Computed values

cubic MgTaRu2 [Fm-3m] was studied in DFT-r2SCAN, where its magnetic moment equals 0.00 μB per atom.

trigonal AlGeTe3 [P-31m] was studied in HSE06+D3, where its computed band gap equals 1.35 eV.

orthorhombic La2In3Bi3 [Pmmm] was studied in r²SCAN+rVV10, where its magnetic moment equals 0.00 μB per atom.

orthorhombic Cs2HfO3 [Cmcm] was studied in DFT-HSE06, where its computed band gap equals 5.38 eV.

Within DFT-r2SCAN, trigonal Bi4As2Se3 [P-3m1] is found to have a bulk modulus of 31 GPa.

Within r²SCAN+rVV10, the (10-13) hexagonal SrGaGe surface [P63/mmc] is found to have a surface energy of 0.83 J/m².

Experimentally, Mn3O4 (I41/amd) has a volume of 11.21 Å³/atom (diffraction). Within DFT-r2SCAN, tetragonal Mn3O4 [I41/amd] is found to have a volume of 11.1 Å³ per atom.

As measured, SrAu2Ge2 (I4/mmm) has a density of 9.89 g/cm³ (ThCr2Si2 type, X-ray density, X-ray diffraction). Within r²SCAN+rVV10, tetragonal SrAu2Ge2 [I4/mmm] is found to have a density of 9.87 g/cm³, an energy above competing phases of -19 meV/atom, a cohesive energy of 4.05 eV/atom and a states at Fermi level of 0.29 per eV per atom.

Within r²SCAN+rVV10, the (10-11) rhombohedral Sb(N3)3 surface [R-3] is found to have a surface energy of 0.18 J/m².

As measured, BaTi4O9 (Pmmn) has a band gap of 3.7 eV. orthorhombic BaTi4O9 [Pmmn] was studied in DD-RSH-CAM with spin-orbit coupling, where its computed band gap equals 5.61 eV.

monoclinic Ti2GeSi [P21/m] was studied in DFT-PBEsol, where its formation energy equals -0.76 eV per atom.

Tl replacing Ca in rankinite (Ca3Si2O7) was studied in the study of a defect (r²SCAN, against HSE06's band edges), where its defect's formation energy in mid-gap, under the growth that favours it equals 0.32 eV.

trigonal Mg3BiSb [P3m1] was studied in DFT-HSE06, where its computed least direct gap equals 0.99 eV and its computed band gap with spin-orbit coupling equals 0.00 eV.

Within r²SCAN+rVV10, rhombohedral AlSiTe [R-3m] is found to have a formation energy of -0.29 eV per atom.

Within DFT-r2SCAN, the (110) tetragonal Y5AsTe4 surface [I4/mmm] is found to have an adsorption energy of whole H2O in r2SCAN of -0.84 eV.

Within DFT-r2SCAN, La2Pd3Sn5 [Ibam] is found to have a shear modulus of 33 GPa and a Young's modulus of 87 GPa.

Within DFT-PBEsol, Y4HgS2 [Cmcm] is found to have a bulk modulus of 81 GPa.

Within r²SCAN+rVV10, the (010) monoclinic Sb4Te3Se3 surface [Cm] (remark: perhaps lowered by a distortion) is found to have a surface energy of 0.41 J/m².

tetragonal Sc3SiC [P4/mbm] was studied in DFT-r2SCAN, where its density equals 3.37 g/cm³, its energy above competing phases equals -44 meV/atom, its cohesive energy equals 5.65 eV/atom and its states at Fermi level equals 0.50 per eV per atom.

rhombohedral Sr3Ga2O6 [R-3c] was studied in DFT-HSE06, where its volume equals 16.2 Å³ per atom.

Within RPBE, the (301) tetragonal Cu8Si surface [I4/mmm] is found to have an adsorption energy of O by RPBE of 0.18 eV, an adsorption energy of CO by RPBE of -0.53 eV and an adsorption energy of O less that of CO by RPBE of 0.71 eV.

Within r²SCANh, monoclinic Bi3Ta12SbO36 [Cm] is found to have a formation energy of -2.77 eV per atom.

tetragonal Pt6ZnIn [P4/mmm] was studied in DFT-r2SCAN, where its bulk modulus equals 227 GPa.

triclinic Pb7Ni8AlI8O48 [P1] was studied in DFT-HSE06 (remark: the magnetic order is undecided), where its magnetic moment equals 0.10 μB per atom.